crystal; symmetry; case; method; remark; result; measured
Mo2SiP; P4mm; -; rVV10; -; average volume per atom 14.3 A^3/atom; -
RuCa2H6; Fm-3m, No. 225; -; PET-MAD-S 1.6+D3(BJ) (machine-learned potential); -; average volume per atom 10.0 A^3/atom; -
InGeGaTe3; P3m1; -; GGA-PBEsol; -; "lowest q = 0 optical phonon frequency ν_opt (minus sign if imaginary) 69.74 1/cm; phonon-induced electrical resistivity parallel to the basal plane at 300 K 41.96 μΩ-cm; c-axis ρe-ph at 300 K 38.55 μΩ-cm; e-ph coupling constant 0.644; average distance an electron travels between collisions at 300 K 5.006 nm"; -
Ag2LaGeSi; I4mm, No. 107; (001) in-plane biaxial strain of +1.2%; SevenNet-0 (machine-learned potential); -; lowest q = 0 optical phonon frequency ν_opt (minus sign if imaginary) 62.30 1/cm; -
AlAg6In; P-6m2, No. 187; -; DFT-LDA; doubtful: it includes the strain energy of another functional's geometry; heat of formation -0.06 eV atom⁻¹; -
Cu2Zn4Ni; I4/mmm, No. 139; at the lattice parameters of NiAu4Cu2; GGA-PBEsol; -; magnetization M 0.00 μB/atom; -
Ti2Mg2SrO7; Imm2, No. 44; -3% uniaxial deformation along [100]; GGA-PBEsol; -; theoretical minimum direct band gap 3.140 eV; -
Ga2InBP4; Pm, No. 6; -; MACE-MPA-0 (machine-learned potential); without LO-TO splitting; highest Γ-point phonon frequency 511 1/cm; -
Na3TeF; Pm-3m, No. 221; (001) in-plane biaxial strain of -2.4%; r²SCAN+D3(BJ); -; "energy relative to the unstrained structure 6.655 meV atom⁻¹; mean in-plane stress σ∥ (positive = tensile) -2.241 GPa"; -
RhIrLa; Imma, No. 74; -; r²SCAN; -; "N(E) within ~0.2 eV of EF 0.496 states/eV per atom; ħω_p (directional average) 3.131 eV; ρ × λ (directional average) 22.08 10⁻¹⁶ Ω m²"; -
W3Nb; P4/mmm, No. 123; -; r²SCAN; -; N(E) within ~0.4 eV of EF 0.383 states/eV per atom; -
Rb5H4Cl; Immm; -; SevenNet-0 (machine-learned potential); -; heat of formation -0.51 eV atom⁻¹; -
B4P3Sb; P3m1, No. 156; -; r²SCAN; -; lowest q = 0 optical phonon frequency ν_opt (minus sign if imaginary) 110.7 1/cm; -
Ga5P3As2; Imm2, No. 44; -; optB88-vdW; -; effective mass of electrons 0.06 m0; -
Ba2LiAuAs2; P-6m2; -2% biaxial strain in the (10-10) plane; r²SCAN+rVV10; -; "N(E) within ~0.2 eV of EF 0.018 states/eV per atom; energy relative to the unstrained structure 7.052 meV atom⁻¹; mean in-plane stress σ∥ (positive = tensile) -2.148 GPa"; -
Al3CuRh; I4mm, No. 107; at the lattice parameters of AgCuAl3; HSE; -; theoretical bandgap energy 0.00 eV; -
ZnWNb2; P4/mmm, No. 123; -; N12; -; N(E) within ~0.4 eV of EF 0.561 states/eV per atom; -
WP2; Cmc2_1, No. 36; -; GGA-PBEsol; -; electrical resistivity at 300 K 35.8 μΩ-cm; -
Cd5MgSe2Te4; P3m1, No. 156; -; AM05; doubtful: it includes the strain energy of another functional's geometry; heat of formation -0.52 eV atom⁻¹; -
InZn3ScO6; R3m, No. 160; -; GGA-PBEsol; -; Debye temperature from elastic constants 431.6 K; -
A15 PdTi3; -; -; SCAN+rVV10; -; heat of formation -0.45 eV atom⁻¹; -
D019 MoCo3; P63/mmc; -; GGA-PBEsol; -; average volume per atom 11.1 A^3/atom; volume 11.69 Å³/atom (diffraction)
Al2MoTi; Imm2, No. 44; -; vdW-DF-cx; -; theoretical bandgap energy 0.00 eV; -
TaNdSbO; P4/nmm, No. 129; -; TM; -; magnetization M 0.72 μB/atom; -
RuRb2Br6; Fm-3m, No. 225; -; OFR2; -; average volume per atom 30.1 A^3/atom; -
InScS2; R3m, No. 160; -; HSE; -; "a-axis lattice constant 3.733 angstrom; cell length c 22.62 angstrom; ρ_calc 4.085 g/cm^3; mean distance to the closest neighbouring atom 2.722 angstrom"; -
GeSn2Te2Se; C2, No. 5; -; PET-OMat-S (machine-learned potential); -; average volume per atom 30.1 A^3/atom; -
VMnF6; R-3, No. 148; -; BLYP; -; magnetization M 0.75 μB/atom; -
Rh2SrP2; P3_221, No. 154; -; r²SCAN+rVV10; doubtful: it includes the strain energy of another functional's geometry; heat of formation -1.09 eV atom⁻¹; -
In4BAs5; Imm2, No. 44; -; GGA-PBEsol; -; B0 62 GPa; -
BiHgKBr3Cl3; P1, No. 1; -; GGA-PBEsol; doubtful: it relaxed to a cell whose proportions differ from the given one's by over 8%; "orientationally averaged effective hole mass (harmonic average) 2.523 m0; Hill shear modulus 3.95 GPa; E_Hill 10.55 GPa; Poisson's ratio (Voigt–Reuss–Hill average) 0.334; vL (polycrystal) 1.912 km/s"; -
FeRuTiGe; F-43m, No. 216; +3% uniaxial deformation along [001]; HSE; -; "theoretical minimum direct band gap 1.330 eV; energy relative to the unstrained structure 11.87 meV atom⁻¹; uniaxial tensile stress (negative in compression) 9.699 GPa"; -